DFT results

tetragonal CaScSb (I4/mmm, #139), (001) surface plane by r²SCAN (remark: on (001), O next to Ca, H to Sb) => barrier to splitting adsorbed H2O in r2SCAN 0.90 eV, barrier to splitting gaseous H2O in r2SCAN 0.14 eV, transition-state energy for splitting H2O in r2SCAN 0.14 eV
2H-WSe₂ (P6₃/mmc, #194) by vdW-DF-cx => volume 20 Å³ per atom [experiment: volume = 20.26 Å³/atom (diffraction)]
Ag2CdSnSeS3 (Cm) by a fit to the RPA's screening (on r²SCAN's bands) => inverse range of the screening 1.22 Å⁻¹
tetragonal Cu₂MgSnTe₄ (I4̄2m, #121) by r²SCANh => calculated band gap 0.9 eV
monoclinic CoAsP (P2₁/c, #14) by r²SCAN => energy of formation -0.4 eV per atom
tetragonal Ti₄NiC₂ (I4/mmm, #139), (110) surface plane, slab: large by r²SCAN => adsorption energy of H by r2SCAN -0.802 eV
chalcopyrite CuGaS₂, (110) surface plane by RPBE (remark: relaxed again to a volume 9% larger than its try's) => adsorption energy of O by RPBE 2.10 eV, adsorption energy of CO by RPBE -0.44 eV, adsorption energy of O less that of CO by RPBE 2.54 eV
2H-NbSe₂, spin polarisation off by r²SCAN+rVV10 => density 6.18 g/cm³, cohesive energy 5.05 eV/atom, states at Fermi level 0.962 per eV per atom [experiment: NbSe2 (P63/mmc): density = 6.25 g/cm³]
tetragonal Zr₂RhAu₃ (P4/mmm, #123) by r²SCAN => volume 18 Å³ per atom
orthorhombic Li₂SrI₄ (Pnma, #62) by r²SCAN+rVV10 => shear modulus 9 GPa, Young's modulus 24 GPa
monoclinic Y₈C₃O₂ (C2/m, #12) by LDA => density 5.36 g/cm³, energy above competing phases 27 meV/atom, states at Fermi level 0.66 per eV per atom
Cr2Ga (I4/mmm) by r²SCAN => density 7.09 g/cm³, energy above competing phases 14 meV/atom, cohesive energy 3.35 eV/atom, states at Fermi level 0.23 per eV per atom